AlPt [P4/mmm] | HSE06 | calculated band-gap energy: 0.00 eV; vs lab value: AlPt (P213): band gap = 0 eV (a metal, no gap)
CaMg5As4 [P-3m1] | PET-MAD-S 1.6 (machine-learned potential) (remark: without LO-TO splitting) | highest Γ-point phonon frequency: 289 cm-1